Computed values

compound; symmetry; case; theory; remark; theoretical bandgap [eV]; experiment
Yb6LuScO2; Fm-3m; -; rev-vdW-DF2; 4f levels left out; 0.0; -
Ca2PF; Pmmn; +1% biaxial strain in the (001) plane; HSE06; -; 2.0; -
Hf3ZrC4; Pmmm; -; HSE06; -; 0.0; -
BiScO3 (bismuth scandium oxide); R-3; -; HSE06+D3(BJ); -; 3.5; -
MgCdZn2Te4; P3m1; -; B3PW91; -; 2.1; -
InAl3AsP3; Amm2; -; HISS+SOC; -; 1.8; -
Hg3SeTe2; Pmm2; -; PBEsol; -; 0.0; -
Y2O2Se (yttrium oxyselenide); P-3m1; -3% uniaxial strain along [11-20], other dimensions held; ωB97X; -; 7.8; -
PbCd5Se6; C2/m; on the lattice of PbSn5Se6; HSE03; doubtful: a control may not isolate what it is meant to, or may not be quite as described; 1.2; -
elpasolite K2LiAlH6; -; at 1.5 GPa; M06-2X; -; 6.0; -
LiGaSe2; I-42d; -; rev-vdW-DF2; -; 1.9; band gap = 3.4 eV (powder, optical band gap)
Ca3P2; P-3m1; -; optB86b-vdW; -; 0.9; -
TaS (tantalum monosulfide); P63/mmc; -; mBEEF; -; 0.0; -
Al4AsSbBi2; P2/m; at 2 GPa; HSE06; -; 0.0; -
LiBS2 (lithium metathioborate); I-42d; -; r²SCANh; -; 3.4; -
Ga7NP3As3; R3m; -; optB88-vdW; -; 0.0; -
Cd3MgSe4; I-42m; -; r²SCAN0; -; 3.0; -
YNiAgZn; R3m; -; MS2; -; 0.0; -
NaBiF6 (sodium hexafluorobismuthate); P312; -; HSE06; -; 5.6; -
NbCrC2; P4/mmm; -; HISS; -; 0.0; -
CaPdAl6; P4/mmm; -; PBEsol; -; 0.0; -
MgV2S2O4; C2/m; -; HSE06; -; 2.4; -
In2Ga2SSe3; Cm; -; HSE06+D3; -; 1.6; -
CsMgCuSe2; Cmme; -; rev-vdW-DF2; -; 2.2; -